## ZnMgSr4 in P4/mmm
r2SCAN results
zinc 3d occupation number per atom: 10
centre of gravity of the occupied Zn 3d states with respect to the Fermi energy: -7.10 eV

## Sc4MgPdGa2 in R-3m
r2SCAN results
minimum Sc–Pd interatomic distance: 2.73 angstrom
minimum Sc–Ga interatomic distance: 2.83 angstrom
minimum Sc–Mg interatomic distance: 3.00 angstrom

## GaVIr2 in I4/mmm
r2SCAN results
magnetization: 0.10 T
spin polarization at the Fermi level: 33 %

## PdNiY in Imma
r2SCAN results
orbital-resolved DOS at EF for Y 4d (eV⁻¹ per Y atom): 0.44
orbital-resolved DOS at EF for Ni 3d (eV⁻¹ per Ni atom): 0.42
orbital-resolved DOS at EF for Pd 4d (eV⁻¹ per Pd atom): 0.15

## NiScB4 in Pbam
r2SCAN results
R(450 nm): 40 %
R(550 nm): 41 %
R(633 nm): 43 %
R(650 nm): 43 %

## GaIn12Mg6 in R-3
r2SCAN results
indium 5s occupation number per atom: 1.4
centre of gravity of the occupied In 5s states with respect to the Fermi energy: -4.91 eV
indium 5p occupation number per atom: 2.2
centre of gravity of the occupied In 5p states with respect to the Fermi energy: -3.22 eV
gallium 4s occupation number per atom: 1.5
centre of gravity of the occupied Ga 4s states with respect to the Fermi energy: -5.73 eV

## Sn12Ni4Ca in Im-3
r2SCAN results
σ_abs/V for a small spherical nanoparticle in water at λ = 400–700 nm: 11 μm²/μm³
σ_abs/V for a small spherical nanoparticle in water at λ = 700–1350 nm: 3.4 μm²/μm³

## CrYC2 in P63/mmc
r2SCAN results
CIELAB lightness L*: 72
CIELAB a*: 1
b* value: 2
metric chroma C*ab: 2

## Sn8Au2Ag in C2/m
r2SCAN results
bare conduction-electron plasma energy Ep: 5.89 eV
smallest principal Drude plasma energy ħω_p: 5.13 eV
energy of the lowest-lying plasmon: 12.55 eV
Q_LSP (−ε′/ε″) at 633 nm: 0.94
absorptance averaged over the solar spectrum in the opaque limit: 20 %
visible light transmittance of a 10 nm film: 13 %

## Ga3Zn2Mg in Cmmm
r2SCAN results
zinc 3d occupation number per atom: 10
centre of gravity of the occupied Zn 3d states with respect to the Fermi energy: -7.84 eV
gallium 4s occupation number per atom: 1.4
centre of gravity of the occupied Ga 4s states with respect to the Fermi energy: -6.13 eV
gallium 4p occupation number per atom: 2.7
centre of gravity of the occupied Ga 4p states with respect to the Fermi energy: -3.94 eV

## CsCl-type CsF in Pm-3m
r2SCAN results
bulk modulus K: 31 GPa
measured: CsF (Fm-3m): bulk modulus 25 GPa (295 K, average of room-temperature measurements in Landolt-Börnstein)

## Sn2BiTl3Te6 in C2/m
r²SCAN+rVV10 results
thallium 6s occupation number per atom: 1.8
centre of gravity of the occupied Tl 6s states with respect to the Fermi energy: -5.05 eV
thallium 6p occupation number per atom: 1.2
bismuth 6s occupation number per atom: 2.0
centre of gravity of the occupied Bi 6s states with respect to the Fermi energy: -10.90 eV
bismuth 6p occupation number per atom: 2.6